DFT results

* CsRbBi3 (Fmmm): LDA (remark: doubtful: it includes the strain energy of another functional's geometry) formation enthalpy -0.33 eV atom⁻¹
* LiSbO2 (P4/nmm): LDA hole conductivity effective mass (directional harmonic mean) 0.529 mₑ, 50th-percentile optical transition energy 3.874 eV
* L12 ScPd3 (Pm-3m): HSE06 calculated band gap 0.00 eV
* ScNi2TaO6 (R3): TASK calculated minimum vertical band gap 2.339 eV
* scheelite-type BaWO4 (I41/a), initial structure: C2/c: r2SCAN (remark: doubtful: a label or description may not fit the structure that was computed) crystal density 6.322 g/cm^3, avg. NN distance rNN 1.952 Å, unit cell dimension a 5.653 Å, unit-cell edge length c 12.66 Å, smallest separation between any tungsten atom and another atom 1.794 Å; vs lab value: density = 6.4 g/cm³ (tetragonal), a = 5.629, c = 12.728 Å (polycrystal, 97% dense, X-ray diffraction at room temperature)
* Mn2GaAl (P4/mmm): PBEsol+DMFT largest screened d-shell local moment in the paramagnetic phase 1.965 μB, largest instantaneous d-shell magnetic moment 2.595 μB
* GeSi6C3 (R3m), pressure: 3 GPa: SCAN+rVV10 (remark: doubtful: the cell's symmetry or starting geometry may have kept it from a lower structure) density of electronic states g(E) within roughly 0.2 eV on either side of the Fermi level 0.270 states/eV per atom
* MgCdS2 (P-4m2): r2SCAN electron effective mass 0.24 mₑ
* Zr2VRh3 (Immm): BEEF-vdW (remark: doubtful: it includes the strain energy of another functional's geometry) formation enthalpy -0.59 eV atom⁻¹
* AlInSi2O6 (P312): r²SCAN+D3(BJ) (remark: doubtful: the cell is unstable against strain in DFT) stiffness matrix element C11 278.4 GPa, stiffness matrix element C12 106.2 GPa, stiffness matrix element C13 2.10 GPa, stiffness matrix element C33 20.21 GPa, stiffness matrix element C44 -10.31 GPa
* Y3RhZn2 (P4/mmm): r²SCAN+rVV10 (remark: doubtful) density of electronic states g(E) within roughly 0.2 eV on either side of the Fermi level 0.678 states/eV per atom
* Sr3NbFe2S9 (P-3m1): HSE06 (remark: doubtful: it includes the strain energy of another functional's geometry) formation enthalpy -1.08 eV atom⁻¹
* rocksalt YN (Fm-3m), +1.6% biaxial (110) strain at constant perpendicular cell length: revM06 calculated band gap 2.73 eV; vs lab value: unstrained YN (Fm-3m): band gap = 1.5 eV
* CaYPd2As2 (P-3m1): optB88-vdW formation enthalpy -1.11 eV atom⁻¹
* BiGaO3 (P4mm): TASK electron effective mass 0.39 mₑ
* Mn2Pt3Au3 (Pmmm): LDA density of electronic states g(E) within roughly 0.2 eV on either side of the Fermi level 0.245 states/eV per atom, electron spin polarization in an energy window around EF 64.65 %, largest local spin magnetic moment μ_spin 3.837 μB
* CdScBi (P4/nmm): r2SCAN formation enthalpy -0.43 eV atom⁻¹
* WCr2PtC (P4/mmm), -0.5% (001) biaxial strain: HSE06 density of electronic states g(E) within roughly 0.4 eV on either side of the Fermi level 0.381 states/eV per atom, largest local spin magnetic moment μ_spin 2.320 μB, energy difference ΔE with respect to the unstrained lattice 0.964 meV atom⁻¹, average in-plane stress (σxx + σyy)/2 (tensile > 0) -2.591 GPa
* C10H4Cl2N2S (P-1): B1WC calculated minimum vertical band gap 2.538 eV
* ScGe3O6H3 (R3m), pressure: 3 GPa: GLLB-SC electron effective mass 0.83 mₑ
* ZrTaNb6 (Amm2), +1.2% shear, axes [001] and [010]: HISS calculated band gap 0.00 eV
* MnCoSn2 (P6/mmm), two-up, one-down spin sequence: PBEsol (remark: doubtful) relative total energy (ferromagnetic start = 0) 105.9 meV per Mn atom
* D022 TaPd3, +1% (110) biaxial strain: MS-PBEl density of electronic states g(E) within roughly 0.2 eV on either side of the Fermi level 0.343 states/eV per atom, mean magnitude of the group velocity on the Fermi surface 5.411 10⁵ m/s
* SnPb2O4 (Pmc21): HSEsol calculated minimum vertical band gap 1.225 eV
* MoTe2 (P21/m): r²SCAN+D3(BJ) minimum first-shell distance around Te 2.696 Å, longest Te–neighbour distance in the first coordination sphere 2.821 Å
* La2IrGe (P21/m): PBEsol unit cell dimension a 5.989 Å, unit-cell parameter b 4.188 Å, unit-cell edge length c 8.401 Å, crystal density 9.079 g/cm^3, avg. NN distance rNN 2.827 Å, conventional unit cell angle β 109.6 °
* Au5Sn (C2/m): PBEsol volume per atom 17.9 Å3/atom; vs lab value: Au5Sn (R32): volume = 17.88 Å³/atom (diffraction)
* ZrCo5 (P6/mmm): r2SCAN formation enthalpy -0.11 eV atom⁻¹
* In6GaN6Sb (R3m): r2SCAN crystal density 6.590 g/cm^3, avg. NN distance rNN 2.175 Å, unit cell dimension a 3.453 Å, unit-cell edge length c 70.61 Å, N-site bond length averaged over the 4 nearest neighbours 2.139 Å
* Sr3Mg2Ag2Bi4 (P-3m1), +1.2% (0001) biaxial strain: SCAN0 calculated band gap 0.50 eV
* B2 PdAl (Pm-3m), -0.8% biaxial strain in the (001) plane: GW (G0W0 from PBEsol) calculated band gap 0.00 eV
* coesite (SiO2), +2% (100) biaxial strain: DD-RSH-CAM calculated minimum vertical band gap 10.33 eV, 50th-percentile optical transition energy 18.53 eV; vs lab value: unstrained SiO2 (P42/mnm): optical gap = 8.75 eV (single crystal, 290 K, optical absorption threshold)